Simulation summary

Crystal; Symmetry; Case; Method; Remark; net spin moment [μB/atom]; expt.
Co4AgTi5; P4/mmm; -; r2SCAN; -; 0.5; -
Co7AuIn4; P-6m2; -; PBEsol; -; 0.8; -
Pu2InSi; P4/mmm; -; LDA; not the ground state; 0.0; -
Ca2NiO3Br; #129; -; optB86b-vdW; -; 0.1; -
Cu2MnSnS4; #39; -; PBEsol; -; 0.5; Cu2MnSnS4 (I-42m): saturation moment per atom 0.5875 μB (in a saturating field, 1.4 K, vibrating-sample magnetometry)
Co7Ag; #225; -; PBEsol+SOC; -; 1.5; -
TiAuAg; #107; -; PBEsol; -; 0.1; -
ordered MnCo2Si0.5Ge0.5; #123; +2% biaxial strain in the (001) plane, other dimensions held; PBEsol; -; 1.2; -
HfFeCu4; F-43m; -; mBEEF; -; 0.4; -
HfMn2Cu; #123; -; PBEsol; -; 1.2; -
Rb2VF4; #139; spins 120° spiral; PBEsol; -; 0.0; -
BaTi2GaO6; Cm; -; r2SCAN; -; 0.1; -